First-principles data

[GGA-PBEsol] indium monotelluride-II: lattice constant a = 6.159 Å, crystallographic density Dx = 6.893 g cm⁻³, average nearest-neighbor distance = 3.079 Å [experiment: a = 6.177 Å (298 K); InTe (I4/mcm): density 6.29 g/cm³ (298 K)]
[GGA-PBEsol] Cu3Pt (Pm-3m): lattice constant a = 3.667 Å, crystallographic density Dx = 12.99 g cm⁻³, average nearest-neighbor distance = 2.593 Å, minimum distance from Pt to its nearest neighbors = 2.593 Å, largest Pt–ligand distance in the first coordination shell = 2.593 Å [experiment: a = 3.68 Å (cP4)]
[GGA-PBEsol] MgCNi3 (Pm-3m): lattice constant a = 3.772 Å, crystallographic density Dx = 6.571 g cm⁻³, average nearest-neighbor distance = 2.042 Å, minimum distance from C to its nearest neighbors = 1.886 Å, largest C–ligand distance in the first coordination shell = 1.886 Å [experiment: a = 3.811 Å (295 K, time-of-flight neutron powder diffraction)]
[GGA-PBEsol] rocksalt titanium nitride: lattice constant a = 4.206 Å, crystallographic density Dx = 5.522 g cm⁻³, average nearest-neighbor distance = 2.103 Å, average distance from Ti to its 6 nearest neighbors = 2.103 Å [experiment: a = 4.234 Å (rock salt (B1), powder, X-ray diffraction), density 5.43 g/cm³ (theoretical (fully dense) value)]
[GGA-PBEsol] rocksalt lanthanum antimonide (Fm-3m): lattice constant a = 6.450 Å, crystallographic density Dx = 6.452 g cm⁻³, average nearest-neighbor distance = 3.225 Å, average distance from Sb to its 6 nearest neighbors = 3.225 Å [experiment: a = 6.488 Å (NaCl type)]
[GGA-PBEsol] L12 Zn3Ti: lattice constant a = 3.855 Å, crystallographic density Dx = 7.073 g cm⁻³, average nearest-neighbor distance = 2.726 Å [experiment: a = 3.94 Å (L1_2)]
[GGA-PBEsol] rock-salt CaS (Fm-3m): lattice constant a = 5.639 Å, crystallographic density Dx = 2.672 g cm⁻³, average nearest-neighbor distance = 2.820 Å, average distance from Ca to its 6 nearest neighbors = 2.820 Å [experiment: a = 5.683 Å (cubic), density 2.59 g/cm³ (oldhamite, cubic)]
[GGA-PBEsol] cubic Sn3Y: lattice constant a = 4.645 Å, crystallographic density Dx = 7.373 g cm⁻³, average nearest-neighbor distance = 3.285 Å [experiment: a = 4.667 Å (experimental value quoted from Kawashima et al.)]
[GGA-PBEsol] ZnO (zinc oxide) (F-43m): lattice constant a = 4.559 Å, crystallographic density Dx = 5.706 g cm⁻³, average nearest-neighbor distance = 1.974 Å, minimum distance from O to its nearest neighbors = 1.974 Å, largest O–ligand distance in the first coordination shell = 1.974 Å [experiment: a = 4.47 Å (zinc-blende); ZnO (zincite, P63mc): density 5.7 g/cm³]
[GGA-PBEsol] CaCN2 (calcium cyanamide) (R-3m), at 8 gigapascals: lattice constant a = 3.494 Å, c lattice constant = 14.70 Å, crystallographic density Dx = 2.568 g cm⁻³, average nearest-neighbor distance = 1.510 Å, minimum distance from C to its nearest neighbors = 1.227 Å, largest C–ligand distance in the first coordination shell = 1.227 Å [experiment: CaCN2 (F5_1 type, R-3m) at ambient pressure: a = 3.68, c = 14.88 Å; CaCN2 (trigonal, R-3m) at ambient pressure: density 2.29 g/cm³ (293 K)]
[GGA-PBEsol] PtS (platinum(II) sulfide) (P4_2/mmc), uniaxial [001] strain of +0.5%: lattice constant a = 3.462 Å, c lattice constant = 6.097 Å, crystallographic density Dx = 10.33 g cm⁻³, average nearest-neighbor distance = 2.306 Å, minimum distance from S to its nearest neighbors = 2.306 Å, largest S–ligand distance in the first coordination shell = 2.306 Å [experiment: unstrained PtS (cooperite, P42/mmc): density 10.26 g/cm³; unstrained PtS (tetragonal, P42/mmc): a = 3.47, c = 6.109 Å]
[GGA-PBEsol] fluorite-type lanthanum dihydride (Fm-3m): lattice constant a = 5.595 Å, crystallographic density Dx = 5.343 g cm⁻³, average nearest-neighbor distance = 2.423 Å, minimum distance from La to its nearest neighbors = 2.423 Å, largest La–ligand distance in the first coordination shell = 2.423 Å [experiment: a = 5.667 Å (fluorite, X-ray diffraction), density 5.14 g/cm³ (fcc)]
[r²SCAN] alpha-germanium telluride, +0.8% (0001) biaxial strain: lattice constant a = 4.220 Å, c lattice constant = 10.92 Å, crystallographic density Dx = 5.920 g cm⁻³, average nearest-neighbor distance = 2.827 Å, minimum distance from Ge to its nearest neighbors = 2.827 Å, largest Ge–ligand distance in the first coordination shell = 3.287 Å [experiment: unstrained GeTe (R3m): a = 4.163 Å (powder X-ray diffraction), density 6.19 g/cm³ (298 K)]
[GGA-PBEsol] rocksalt lanthanum monosulfide (Fm-3m), at 0.5 gigapascals: lattice constant a = 5.795 Å, crystallographic density Dx = 5.835 g cm⁻³, average nearest-neighbor distance = 2.897 Å, minimum distance from La to its nearest neighbors = 2.897 Å, largest La–ligand distance in the first coordination shell = 2.897 Å, volume change = -0.529 % [experiment: LaS (Fm-3m) at ambient pressure: density 5.75 g/cm³ (293 K); LaS (rock-salt, Fm-3m) at ambient pressure: a = 5.84 Å]
[GGA-PBEsol] defect chalcopyrite zinc aluminum selenide: lattice constant a = 5.519 Å, c lattice constant = 10.83 Å, crystallographic density Dx = 4.380 g cm⁻³, average nearest-neighbor distance = 2.414 Å [experiment: a = 5.503, c = 10.9 Å (defect chalcopyrite, 298 K), density 4.37 g/cm³ (chalcopyrite type)]
[r²SCAN] RbN3 (P4/mmm), at 12 GPa: lattice constant a = 3.268 Å, c lattice constant = 5.486 Å, crystallographic density Dx = 3.614 g cm⁻³, average nearest-neighbor distance = 1.578 Å, minimum distance from Rb to its nearest neighbors = 2.794 Å, largest Rb–ligand distance in the first coordination shell = 2.794 Å [experiment: RbN3 (I4/mcm) at ambient pressure: density 2.79 g/cm³]
[GGA-PBEsol] CsCl-type ruthenium monosilicide: lattice constant a = 2.910 Å, crystallographic density Dx = 8.707 g cm⁻³, average nearest-neighbor distance = 2.520 Å, minimum distance from Si to its nearest neighbors = 2.520 Å, largest Si–ligand distance in the first coordination shell = 2.520 Å [experiment: a = 2.913 Å (powder), density 8.5 g/cm³ (β, B2)]
[GGA-PBEsol] MoHfSi4 (P4/mmm): lattice constant a = 3.210 Å, c lattice constant = 8.408 Å, crystallographic density Dx = 7.414 g cm⁻³, average nearest-neighbor distance = 2.627 Å
[GGA-PBEsol] GeSi3 (Fmm2): lattice constant a = 3.874 Å, b lattice parameter = 9.432 Å, c lattice constant = 9.543 Å, crystallographic density Dx = 2.988 g cm⁻³, average nearest-neighbor distance = 2.360 Å
[GGA-PBEsol] rhombohedral antimony (R-3m), at 1 gigapascals: lattice constant a = 4.304 Å, c lattice constant = 10.90 Å, crystallographic density Dx = 6.935 g cm⁻³, average nearest-neighbor distance = 2.927 Å, minimum distance from Sb to its nearest neighbors = 2.927 Å, largest Sb–ligand distance in the first coordination shell = 3.246 Å [experiment: Sb (R-3m) at ambient pressure: a = 4.308, c = 11.274 Å (diffraction); Sb (hex, R-3m) at ambient pressure: density 6.697 g/cm³]
[GGA-PBEsol] delafossite ScCuO2 (R-3m): lattice constant a = 3.207 Å, c lattice constant = 16.98 Å, crystallographic density Dx = 4.627 g cm⁻³, average nearest-neighbor distance = 1.890 Å, minimum distance from Cu to its nearest neighbors = 1.817 Å, largest Cu–ligand distance in the first coordination shell = 1.817 Å [experiment: a = 3.22, c = 17.1 Å (3-layer polytype, powder)]
[r²SCAN] hexagonal Na3Sb (P63/mmc): lattice constant a = 5.320 Å, c lattice constant = 9.474 Å, crystallographic density Dx = 2.728 g cm⁻³, average nearest-neighbor distance = 3.111 Å, minimum distance from Sb to its nearest neighbors = 3.072 Å, largest Sb–ligand distance in the first coordination shell = 3.457 Å [experiment: a = 5.366, c = 9.515 Å (hexagonal), density 2.69 g/cm³ (Na3As type, X-ray density)]
[GGA-PBEsol] CaCd2P2 (P-3m1): lattice constant a = 4.252 Å, c lattice constant = 6.932 Å, crystallographic density Dx = 5.002 g cm⁻³, average nearest-neighbor distance = 2.672 Å [experiment: a = 4.277, c = 7.031 Å (CaAl2Si2 type, X-ray diffraction), density 4.87 g/cm³ (CaAl2Si2 type, X-ray density, X-ray diffraction)]
[GGA-PBEsol] V3Co (Pm-3n): lattice constant a = 4.590 Å, crystallographic density Dx = 7.272 g cm⁻³, average nearest-neighbor distance = 2.363 Å [experiment: a = 4.675 Å (cubic)]
[GGA-PBEsol] cubic barium fluoride, at 8 gigapascals: lattice constant a = 5.929 Å, crystallographic density Dx = 5.589 g cm⁻³, average nearest-neighbor distance = 2.567 Å, minimum distance from Ba to its nearest neighbors = 2.567 Å, largest Ba–ligand distance in the first coordination shell = 2.567 Å, volume change = -9.572 % [experiment: BaF2 (Fm-3m) at ambient pressure: a = 6.2 Å; BaF2 (fluorite, Fm-3m) at ambient pressure: density 4.89 g/cm³ (single crystal)]
[GGA-PBEsol] RuLaSi (P4/nmm): lattice constant a = 4.209 Å, c lattice constant = 7.037 Å, crystallographic density Dx = 7.142 g cm⁻³, average nearest-neighbor distance = 2.634 Å [experiment: a = 4.211, c = 7.078 Å (diffraction)]
[GGA-PBEsol] B2 AgSc: lattice constant a = 3.383 Å, crystallographic density Dx = 6.552 g cm⁻³, average nearest-neighbor distance = 2.930 Å, average distance from Ag to its 8 nearest neighbors = 2.930 Å [experiment: a = 3.412 Å (CsCl type, 298 K)]
[GGA-PBEsol] CdMgTe2 (P-4m2): lattice constant a = 4.570 Å, c lattice constant = 6.429 Å, crystallographic density Dx = 4.846 g cm⁻³, average nearest-neighbor distance = 2.789 Å
[GGA-PBEsol] AlBAs2 (R3m), +0.8% (0001) biaxial strain: lattice constant a = 3.708 Å, c lattice constant = 18.55 Å, crystallographic density Dx = 4.233 g cm⁻³, average nearest-neighbor distance = 2.187 Å, minimum distance from As to its nearest neighbors = 2.074 Å, largest As–ligand distance in the first coordination shell = 2.464 Å
[GGA-PBEsol] AlGa2N3 (P3m1): lattice constant a = 3.154 Å, c lattice constant = 7.725 Å, crystallographic density Dx = 5.200 g cm⁻³, average nearest-neighbor distance = 1.919 Å, minimum distance from N to its nearest neighbors = 1.889 Å, largest N–ligand distance in the first coordination shell = 1.960 Å
[GGA-PBEsol] YB6 (yttrium hexaboride) (Pm-3m): lattice constant a = 4.077 Å, crystallographic density Dx = 3.767 g cm⁻³, average nearest-neighbor distance = 1.817 Å [experiment: a = 4.103 Å (CaB6 type), density 3.72 g/cm³ (288 K)]
[GGA-PBEsol] wurtzite boron phosphide, uniaxial [0001] strain of +1%: lattice constant a = 3.178 Å, c lattice constant = 5.328 Å, crystallographic density Dx = 2.978 g cm⁻³, average nearest-neighbor distance = 1.955 Å, minimum distance from B to its nearest neighbors = 1.955 Å, largest B–ligand distance in the first coordination shell = 1.989 Å [experiment: unstrained BP (sphalerite, F-43m): density 2.97 g/cm³ (theoretical (X-ray) density)]